Simulation summary

PET-OMAD-S (machine-learned potential) predicts that Ba2Y2Ag2S2TeSe3 (space group Cm) has a shear modulus (Hill average) of 28.34 GPa, a Young's modulus (Hill average) of 71.35 GPa, a highest zone-centre vibration of the computed cell of 252.9 cm⁻¹, an energy of mixing from BaYAgSSe2 and BaYAgSTe2 in the Cmcm structure of 2.047 meV/atom, a Poisson's ratio (Hill average) of 0.259 and a longitudinal speed of sound in a polycrystal of 3.838 km/s. DFT (PBEsol) predicts that MoNi2Al (space group P4/mmm) (+4.5% shear strain between [110] and [001]) has a lowest optical phonon at the zone centre (negative if imaginary) of 158.8 cm⁻¹. DFT (r2SCAN) gives BaCF (space group C2/m) a formation energy of -2.17 eV per atom. DFT (PBEsol) gives Zr2V3Ir (space group R-3m) a volume of 16.1 Å³ per atom. DFT (LDA) gives RuZn2 (space group P4/mmm) a volume of 16.2 Å³ per atom. r2SCAN+SOC predicts that HgHfPd (space group P4/nmm) has a density of states within about 0.2 eV of the Fermi level of 0.494 states/eV per atom. PET-MAD-S 1.6 (machine-learned potential) predicts that Li2InCl3 (space group Immm) has a formation energy of -1.67 eV per atom. PET-OMAD-S (machine-learned potential) gives Ca2Ru (space group Fm-3m) a lowest optical phonon at the zone centre (negative if imaginary) of 127.8 cm⁻¹. DFT (PBEsol) gives Mg2YAs2 (space group P-3m1) a formation energy of -0.88 eV per atom. hybrid DFT (HSE06) predicts that Al2BAs3 (space group P3m1) (+2% biaxial strain in the (0001) plane) has a calculated smallest direct gap of 1.021 eV. r2SCAN+rVV10 predicts that r-BN (space group R3m) (external pressure of 1.5 GPa) has a volume of 8.5 Å³ per atom. Measurements on BN (F-43m) at ambient pressure find a volume of 5.91 Å³/atom (diffraction). DFT (r2SCAN) predicts that Ti2RuZn (space group P4/mmm) has a formation energy of -0.52 eV per atom. mBJ predicts that FrRb2TaO4 (space group I-42m) (remark: doubtful) has a hole mass (harmonic mean over directions) of 4.243 m_e. DFT (PBEsol) predicts that Zr2MgIn (space group Pmmm) has a volume of 21.2 Å³ per atom. DFT (r2SCAN) gives YPd2As2 (space group P-3m1) a density of states within about 0.2 eV of the Fermi level of 0.594 states/eV per atom, a Drude plasma energy (mean over directions) of 4.588 eV, a Drude plasma energy (in the basal plane) of 4.630 eV, a Drude plasma energy (along c) of 4.504 eV, a resistivity times mean free path, ρλ (mean over directions) of 13.90 10⁻¹⁶ Ω m² and a resistivity times mean free path, ρλ (in the basal plane) of 13.55 10⁻¹⁶ Ω m². DFT (r2SCAN) predicts that MgAs2 (space group I4122) has a formation energy of -0.43 eV per atom. SOGGA gives TaWMo2C4 (space group P3m1) a density of states within about 0.2 eV of the Fermi level of 0.335 states/eV per atom. r2SCAN+D3(BJ) gives CdPSeO2 (space group C2/m) an electron effective mass of 0.31 electron masses. DFT (LDA) predicts that CuInSnTe4 (space group I-4) (remark: without LO-TO splitting) has a highest zone-center phonon of 186 cm⁻¹. PET-OMAD-S (machine-learned potential) predicts that TaWGe2Si2 (space group Cmmm) has a shear modulus (Hill average) of 131.0 GPa, a Young's modulus (Hill average) of 317.1 GPa, a Poisson's ratio (Hill average) of 0.210, a longitudinal speed of sound in a polycrystal of 5.771 km/s, a transverse speed of sound in a polycrystal of 3.497 km/s and an elastic Debye temperature of 470.5 K. DFT (LDA) predicts that AgTlTe (space group Pnma) has a calculated band gap of 0.55 eV. r2SCAN+rVV10 predicts that Ta4CN (space group I-4m2) (remark: doubtful: it includes the strain energy of another functional's geometry) has a formation energy of -0.72 eV per atom. DD-RSH-CAM predicts that Na4ZnSb2 (space group R-3m) has a calculated smallest direct gap of 1.642 eV. DFT (PBEsol) predicts that GaAlP2 (space group P-4m2) (+1% biaxial strain parallel to (001)) has a lowest optical phonon at the zone centre (negative if imaginary) of 119.0 cm⁻¹, a mean lattice thermal conductivity at 300 K of 44.55 W/(m K), a lattice thermal conductivity across the c axis at 300 K of 47.75 W/(m K), a lattice thermal conductivity along the c axis at 300 K of 38.13 W/(m K) and a mean lattice thermal conductivity at 300 K with a single isotope of each element of 45.60 W/(m K). r2SCAN0 gives Cd3Zn3SeTe5 (space group P3m1) (external pressure of 1 GPa) a calculated band gap of 2.12 eV. rMS-RPBEl gives InAl3Sb2P2 (space group P3m1) a formation energy of -0.26 eV per atom. DFT (PBEsol) predicts that RuGe2Al6 (space group P-62m) has a bulk modulus of 97 GPa. hybrid DFT (HSE06) predicts that ScMnRhPt (space group F-43m) (remark: without LO-TO splitting) has a highest zone-center phonon of 253 cm⁻¹. DFT (LDA) gives GaAl2Sb3 (space group P3m1) a volume of 28.1 Å³ per atom. DFT (LDA) gives Ga3PSb2 (space group Imm2) a formation energy of -0.20 eV per atom. hybrid DFT (HSE06) predicts that V2S3Te (space group P3m1) (using the Ge2S3Te cell parameters) has a density of states within about 0.2 eV of the Fermi level of 0.184 states/eV per atom, a spin polarisation near the Fermi level of 54.59 % and a largest spin moment on one atom of 1.663 μB. HISS gives Ga2AlB2N5 (space group Imm2) (external pressure of 2 GPa) a calculated smallest direct gap of 4.970 eV.